TiMoSeS [P3m1] by GGA-PBEsol → volume per atom 15 Å³ per atom
In4Al4As7Sb [#6], +0.5% biaxial strain in the (001) plane by MACE-MPA-0 (machine-learned potential) → E(ε) − E(0) 0.269 meV per atom, mean in-plane stress (negative in compression) 0.316 GPa
K5AgSe3 [#189] by r2SCAN+rVV10 → formation energy per atom -1.0 eV atom⁻¹
GdAgGe [#189], +1.6% biaxial strain in the (0001) plane by GGA-PBEsol → lattice constant a 7.197 angstrom, cell length c 4.150 angstrom, crystallographic density Dx 9.039 g/cc, mean nearest-neighbour distance 2.824 angstrom, d_min(Ag–first shell) 2.743 angstrom, first-shell Ag bond distance (max.) 3.329 angstrom [observed: unstrained GdAgGe (P-62m): a = 7.154, c = 4.237 Å (single crystal, single-crystal X-ray diffraction)]
NaLaHf2O6 [#123] by MACE-MPA-0+D3(BJ) (machine-learned potential) → formation energy per atom -3.5 eV atom⁻¹
NbSTe [#186] by PBE+D3(BJ) → volume per atom 22 Å³ per atom
TaAl5 [#167] by PET-OMat-S (machine-learned potential) → formation energy per atom -0.2 eV atom⁻¹
HfTi3Ge2Si6 [#3], at 3 GPa by PET-OMAD-S (machine-learned potential) → volume per atom 14 Å³ per atom
NbWAl10 [#149], +3% biaxial strain in the (0001) plane, other dimensions held by r2SCAN meta-GGA (remark: doubtful) → density of states within about 0.4 eV of the Fermi energy 0.287 states/eV per atom
Ge2ZrTiO6 [#160], +2.4% uniaxial strain along [0001], other dimensions held by GGA-PBE → E(ε) − E(0) 2.552 meV per atom, tension-positive uniaxial stress 2.782 GPa
TaWMo2P4 [#25] by GGA-PBEsol (remark: doubtful: it includes the strain energy of another functional's geometry) → formation energy per atom -0.7 eV atom⁻¹
Ca3SnI8 [#156], +1% biaxial strain in the (0001) plane by rev-vdW-DF2 → out-of-plane strain ε⊥ for the (0001) orientation -0.839 %
trigonal Se [P3221], -2% biaxial strain in the (11-20) plane by r2SCAN+D3(BJ) → computed minimum vertical band gap 0.834 eV [observed: unstrained Se (P3221): smallest direct gap 1.95 eV (at an unstated temperature)]
LaGaTe3 [P3m1] by PBE+D3(BJ) → elastic stiffness c13 23.56 GPa, elastic stiffness c33 45.14 GPa, elastic stiffness c44 14.61 GPa, Poisson's ratio (Hill) 0.312
Si8C7Ge [#6], +2.4% uniaxial strain along [001] by r2SCAN meta-GGA → computed VBM–CBM gap 0.0 eV
Li7Pb2 [#65] by rev-vdW-DF2 → volume per atom 19 Å³ per atom [observed: Li7Pb2 (P-3m1): volume 18.66 Å³/atom (diffraction)]
ordered Hf0.5Zr0.5S2 [#115] by GGA-PBE → crystallographic density Dx 5.339 g/cc, mean nearest-neighbour distance 2.541 angstrom, lattice constant a 4.395 angstrom, cell length c 6.408 angstrom, S-site bond length averaged over the 2 nearest neighbours 2.541 angstrom
SnSi3O8 [C2] by r2SCAN meta-GGA → me* 0.78 m₀
ordered W0.5Mo0.5O3 [#11] by PBE0@PBE → computed minimum vertical band gap 4.164 eV
ZnIn2S4 [I-4] by PBE+D3 → compression modulus 41 GPa
CaMnSb2 [I4/mmm] by PET-OMat-S (machine-learned potential) (remark: not the ground state) → volume per atom 25 Å³ per atom
LuGa2AlO6 [#146] by MACE-MPA-0+D3(BJ) (machine-learned potential) → elastic stiffness c44 81.08 GPa, Poisson's ratio (Hill) 0.304, speed of sound (longitudinal, polycrystalline) 6.505 km/s, S-wave velocity of the polycrystalline material 3.451 km/s, θD from elastic constants 529.2 K
CoNi3Si8 [#123] by GGA-PBEsol → density of states within about 0.4 eV of the Fermi energy 0.214 states/eV per atom
Sn3GeSi2N8 [#6], -0.75% uniaxial strain along [010] by optB88-vdW (remark: doubtful) → directionally averaged hole effective mass (harmonic mean) 1.528 m₀
PtAu [#166] by GGA-PBEsol → elastic stiffness c13 180.9 GPa, elastic stiffness c33 312.0 GPa, elastic stiffness c44 34.61 GPa, Poisson's ratio (Hill) 0.392, speed of sound (longitudinal, polycrystalline) 3.842 km/s, S-wave velocity of the polycrystalline material 1.618 km/s
ordered In0.5Al0.5N [#115] by MACE-MPA-0+D3(BJ) (machine-learned potential) → formation energy per atom -0.7 eV atom⁻¹
SnCSi2O8 [#156], at 4.5 GPa by GGA-PBEsol → volume per atom 17 Å³ per atom
In5GaAl2N8 [#8], -2.4% biaxial strain in the (001) plane by GFN1-xTB (tight binding) → E(ε) − E(0) 7.734 meV per atom, mean in-plane stress (negative in compression) -3.410 GPa
Nb2CN [#44], +1.5% biaxial strain in the (010) plane by PET-MAD-S 1.6 (machine-learned potential) → volume per atom 12 Å³ per atom
ZrSiCSn [#156], on the lattice of GeSiCSn by GGA-PBE → mean nearest-neighbour distance 2.142 angstrom, Zr-site bond length averaged over the 3 nearest neighbours 2.168 angstrom
CsCd4P3 [#166] by GGA-PBEsol → lowest q = 0 optical phonon frequency ν_opt (minus sign if imaginary) 37.13 1/cm
CdI2-type HfS2, +1.5% biaxial strain in the (0001) plane by DFT-LDA → volume per atom 21 Å³ per atom